15R-zinc sulfide by PBEsol => lowest ω_opt(Γ) (< 0 if imaginary) 48.22 1/cm, mean high-frequency relative permittivity 6.037, polarization-averaged long-wavelength refractive index 2.457, birefringence Δn (n_e − n_o) 0.021 [measured: ZnS (phase not stated): refractive index 2.4 (at 532 nm); ZnS (wurtzite, P63mc): size of the birefringence 0.004 (single crystal, at 1400 nm); ZnS (zincblende, F-43m): electronic permittivity 5]
Ir6SiGe (I-42m), +0.75% [001] uniaxial strain by PET-MAD-S 1.6 (machine-learned potential) => mean atomic volume 14 Å3/atom
SrPtSn2Si (I4mm), keeping the BaPtSn2Si lattice by PBEsol (remark: without LO-TO splitting) => highest optical phonon frequency at Γ 343 1/cm
In2Ga2P3As (Cmm2) by r2SCAN => mean atomic volume 24 Å3/atom
LiHSe (Cc) by r2SCAN (remark: without LO-TO splitting) => highest optical phonon frequency at Γ 2363 1/cm
GaTaO4 (F-43m) by optB86b-vdW => formation enthalpy -2.4 eV per atom
TiTa5Pt2 (P-4m2) by PBEsol => elastic modulus C33 447.3 GPa, elastic modulus C44 86.22 GPa, Poisson's ratio (Voigt–Reuss–Hill average) 0.293, longitudinal acoustic velocity (polycrystalline average) 4.801 km/s, polycrystalline transverse sound velocity 2.598 km/s, elastic-constant Debye temperature T_D 337.9 K
HfZrTi2S8 (P3m1) by rVV10 => lowest ω_opt(Γ) (< 0 if imaginary) -53.81 1/cm
ScGeSe3 (R-3) by r2SCAN+D3(BJ) => effective mass of electrons 0.92 m₀
magnesium boron nitride (Mg3BN3) (P4/mmm) by optB88-vdW => mean atomic volume 11 Å3/atom [measured: Mg3BN3 (P63/mmc): volume 12.46 Å³/atom (diffraction)]
TaCr2SiC4 (P3m1), at 4.5 GPa by PBEsol (remark: without LO-TO splitting) => highest optical phonon frequency at Γ 763 1/cm
Pb5SnS4Se2 (P-3m1), -1.2% biaxial strain in the (11-20) plane by PBEsol => mean atomic volume 26 Å3/atom
TiSnS4 (I-4), keeping the HfSnS4 lattice by r2SCAN => calculated energy band gap 1.3 eV
Mg4Co (I4/m) by HSE12s => lowest ω_opt(Γ) (< 0 if imaginary) 158.0 1/cm
Ga2Al3N5 (R3m), at p = 6 GPa by PBEsol => lowest ω_opt(Γ) (< 0 if imaginary) 93.37 1/cm, mean phonon thermal conductivity κ_ph at a temperature of 300 K 139.2 W/mK, κ_L perpendicular to c at room temperature 169.5 W/mK, orientation-averaged phonon thermal conductivity at room temperature for isotopically pure material 149.6 W/mK
K2NbRuO6 (P4/mmm) by MACE-MPA-0 (machine-learned potential) => modulus of rigidity (Hill average) 85.60 GPa, VRH-averaged elastic modulus E 218.0 GPa, Poisson's ratio (Voigt–Reuss–Hill average) 0.273, longitudinal acoustic velocity (polycrystalline average) 7.598 km/s, polycrystalline transverse sound velocity 4.244 km/s, elastic-constant Debye temperature T_D 600.3 K